{"compound": "cubic barium titanate", "space_group": "Pm-3m", "method": "rigid-ion Morse (force field)", "volume [Å³/atom]": 12.8, "experiment": "volume 12.86 Å³/atom (diffraction)"}